{"formula": "orthorhombic caesium tribromide (CsBr₃)", "sg": "Pnma, orthorhombic", "case": "Se substitutional on Br (4-fold site), 1/24 substitution", "xc": "DFT-LDA", "total magnetic moment per cell [μ_B]": 1, "largest local magnetic moment (spin contribution) [μ_B]": 0.448}
{"formula": "orthorhombic YGeBi", "sg": "Cmcm, orthorhombic", "case": "(001)-oriented surface, film 12.4 angstroms in thickness", "xc": "vdW-DF-cx", "work function φ [eV]": 3.61}
{"formula": "monoclinic Cr₃Pd₇", "sg": "C2/m, monoclinic", "case": "(100)-oriented surface, film 13.5 angstroms in thickness", "xc": "DFT (PBEsol)", "remark": "not the ground state", "work function φ [eV]": 4.40}
{"formula": "rhombohedral La₃AlS₆", "sg": "R3, rhombohedral", "xc": "OFR2", "theoretical band gap [eV]": 2.30}
{"formula": "orthorhombic CoNi₃Cu₃", "sg": "Imm2, orthorhombic", "xc": "DFT (PBEsol)", "E_form [eV/atom]": 0.05}
{"formula": "trigonal Ti₆In₂O", "sg": "P3̄m1, trigonal", "case": "(101̄0)-oriented surface, film 5.1 angstroms in thickness", "xc": "PBEsol+DMFT", "long-time d-shell moment in the paramagnet (maximum over sites) [μ_B]": 0.546, "maximum equal-time d-shell moment [μ_B]": 1.729, "quasiparticle mass enhancement factor m*/mb": 1.528}
{"formula": "orthorhombic ordered Ga₀.₆Al₀.₄As₀.₄P₀.₆", "sg": "F222, orthorhombic", "xc": "DFT (PBEsol)", "mh* (harmonic average over directions) [m_0]": 0.226}
{"formula": "monoclinic Sc₄In₂Al₂ON₇", "sg": "Cm, monoclinic", "case": "small pair separation", "xc": "DFT (PBEsol)", "theoretical widest band gap in the vicinity of the Fermi level [eV]": 0.977, "theoretical energy separation between the highest filled and lowest empty states [eV]": 0.000}
{"formula": "cubic MgHfCuZn", "sg": "F4̄3m, cubic", "case": "(110)-oriented surface, film 6.7 angstroms in thickness", "xc": "DFT (PBEsol)", "E_surf [J m-2]": 1.65}
{"formula": "trigonal ordered Hf₀.₅Ti₀.₅N", "sg": "P3̄m1, trigonal", "case": "Ta substitutional on Hf (site 2 of 2), 16.7% Ta-doped", "xc": "LDA (VWN)", "electronic density of states near the Fermi level (within about 0.4 eV) [states/eV per atom]": 0.377}
{"formula": "NiAs-type titanium(II) sulfide", "case": "Au substitutional on Ti, 1/18 substitution", "xc": "HSE06 hybrid DFT", "electronic density of states near the Fermi level (within about 0.4 eV) [states/eV per atom]": 0.479}
{"formula": "tetragonal Zr₄PtCu", "sg": "P4/mmm, tetragonal", "case": "(110)-oriented surface, film 4.6 angstroms in thickness", "xc": "HSE06 hybrid DFT", "electronic density of states near the Fermi level (within about 0.2 eV) [states/eV per atom]": 0.844}
{"formula": "hexagonal CaPd₃Al₂", "sg": "P6/mmm, hexagonal", "xc": "DFT-LDA", "cell volume per atom [Å3/atom]": 17.0}
{"formula": "rhombohedral SrNi₁₂B₆", "sg": "R3̄m, rhombohedral", "case": "Au substitutional on Ni (3-fold site), 4.17% Au-doped", "xc": "DFT-LDA", "electronic density of states near the Fermi level (within about 0.4 eV) [states/eV per atom]": 0.490}
{"formula": "W3MoSe3Te5", "sg": "Cm", "xc": "M06-SX", "theoretical widest band gap in the vicinity of the Fermi level [eV]": 1.341, "theoretical energy separation between the highest filled and lowest empty states [eV]": 1.341}
{"formula": "CaLa2HfO6", "sg": "P21/c", "xc": "SevenNet-l3i5 (machine-learned potential)", "remark": "without LO-TO splitting", "ω_max(Γ) [cm⁻¹]": 644}
{"formula": "SrYZn2Ga2", "sg": "C2/m", "case": "La substituting for Sr, 1 in 4", "xc": "DFT (PBEsol)", "electronic density of states near the Fermi level (within about 0.4 eV) [states/eV per atom]": 0.427}
{"formula": "tetragonal TiNiGe", "sg": "P4/nmm, tetragonal", "xc": "r2SCAN meta-GGA", "electronic density of states near the Fermi level (within about 0.4 eV) [states/eV per atom]": 0.536}
{"formula": "BaSbO2Cl", "sg": "Cmcm", "case": "(100) surface, 5.8 Å film", "xc": "HSE06 hybrid DFT", "VBM depth below vacuum [eV]": 6.67}
{"formula": "tetragonal CuInSn₂", "sg": "P4/mmm, tetragonal", "case": "Ga substitutional on In, 25% Ga-doped", "xc": "HISS", "remark": "doubtful: the k-mesh, or the interpolation on it, may be too coarse", "electronic density of states near the Fermi level (within about 0.4 eV) [states/eV per atom]": 0.336}
{"formula": "MgCu2SiS4", "sg": "Pmn21", "case": "In substituting for Si, 1 in 4", "experiment": "undoped MgCu2SiS4 (Pmn21): band gap 3.2 eV (powder, UV/Vis/NIR diffuse reflectance)", "xc": "r²SCAN+D3(BJ)-ATM", "theoretical widest band gap in the vicinity of the Fermi level [eV]": 2.116, "theoretical energy separation between the highest filled and lowest empty states [eV]": 0.000}
{"formula": "kesterite CZGS", "case": "Au substitutional on Zn, 1/4 substitution", "experiment": "undoped Cu2ZnGeS4 (I-4): band gap 2.11 eV (10 K, optical transmission)", "xc": "EV93", "theoretical widest band gap in the vicinity of the Fermi level [eV]": 0.915, "theoretical energy separation between the highest filled and lowest empty states [eV]": 0.000}
{"formula": "Zr₂InN", "case": "(112̄0) thin film, roughly 10 angstroms thick, using the ordered phase's crystallographic axes, outermost indium atoms replaced by gallium", "xc": "HSE06 hybrid DFT", "electronic density of states near the Fermi level (within about 0.2 eV) [states/eV per atom]": 0.349}
{"formula": "tetragonal Mg₄NbRh₅", "sg": "P4/mmm, tetragonal", "xc": "PET-OMAD-S (machine-learned potential)", "cell volume per atom [Å3/atom]": 14.9}